Calculations on α-UNa2O4 with r2SCAN yield a longest distance from U to its first shell of neighbours of 1.918 Å.
With MACE-MPA-0 (machine-learned potential), we obtain for monoclinic NbFeO4 (space group P2/c, #13) (+1% (001) biaxial strain) a volume of 11.5 Å³/atom. Measurements on unstrained NbFeO4 (P2/c) find a volume of 10.82 Å³/atom (diffraction).
With MACE-MPA-0 (machine-learned potential), we obtain for rhombohedral Zn7CdTe8 (space group R3m, #160) (remark: without LO-TO splitting) a top optical phonon of 181 cm-1.
Calculations on cubic Ne (space group Im-3m, #229) (+1% (001) biaxial strain) with rVV10 (remark: doubtful: two programs disagree under rVV10) yield a hole mass (harmonic mean over directions) of 4.769 m_e.